CaMgO₂ in Fd3̄m / r2SCAN+U / volume per atom: 11.5 Å^3/atom
BiIrTe in Pmn21 / r²SCAN / volume per atom: 24.6 Å^3/atom
K₅Na₇O₆ in P1, no spin / r²SCAN / volume per atom: 17.9 Å^3/atom
HoAu3 in Pmmn / GGA-PBE / volume per atom: 20.0 Å^3/atom; vs experimental value: volume 19.13 Å³/atom (diffraction)
B₂CsF₇ in Imm2 / GGA-PBE / volume per atom: 20.7 Å^3/atom
Ba₅PbPdTl in Fmmm / r²SCAN / volume per atom: 41.4 Å^3/atom
BiMgNa in Pnma / r²SCAN / volume per atom: 27.9 Å^3/atom
NaCuO2 in C2/m / r²SCAN / volume per atom: 11.4 Å^3/atom; vs experimental value: volume 11.44 Å³/atom (diffraction)
SmTiSi in P4/nmm / GGA-PBE / volume per atom: 21.5 Å^3/atom
Ag₂CrCs₃Te₃ in P4/nmm / r²SCAN / volume per atom: 35.5 Å^3/atom
Ti2MnSi6 in C222 / r²SCAN / volume per atom: 13.3 Å^3/atom
CaMn2P2 in P-3m1 / HSE06+D3 / volume per atom: 19.3 Å^3/atom
PbRh₂Y in Fm3̄m / r²SCAN / volume per atom: 18.8 Å^3/atom
C₃HfSi₂ in R3m / GGA-PBE / volume per atom: 11.7 Å^3/atom
B₂SiV₂ in P6̄m2 / r²SCAN / volume per atom: 10.1 Å^3/atom
Mn2FeBe3 in C2/m / r²SCAN / volume per atom: 9.8 Å^3/atom
AlF₄Na in Cmcm / r²SCAN / volume per atom: 11.8 Å^3/atom; vs experimental value: volume 11.84 Å³/atom (diffraction)
CoF₇KMn in C2/c / r2SCAN+U / volume per atom: 14.6 Å^3/atom
Au₂F₁₅V₂ in C2/m / r2SCAN+U / volume per atom: 17.1 Å^3/atom
AgNa₅Sb₂ in R3̄m / r2SCAN+rVV10 / volume per atom: 27.3 Å^3/atom
rock-salt HgO in Fm-3m / r2SCAN+rVV10 / volume per atom: 14.1 Å^3/atom; vs experimental value: HgO (Imm2): volume 16.13 Å³/atom (diffraction)
AlClO in Pca2₁ / r2SCAN+rVV10 / volume per atom: 18.4 Å^3/atom; vs experimental value: AlClO (Pmmn): volume 16.71 Å³/atom (diffraction)
F₄Np in Pm3̄m / r²SCAN / volume per atom: 16.9 Å^3/atom
LaIrSi in P63/mmc / GGA-PBE / volume per atom: 21.9 Å^3/atom; vs experimental value: LaIrSi (P213): volume 21.47 Å³/atom (diffraction)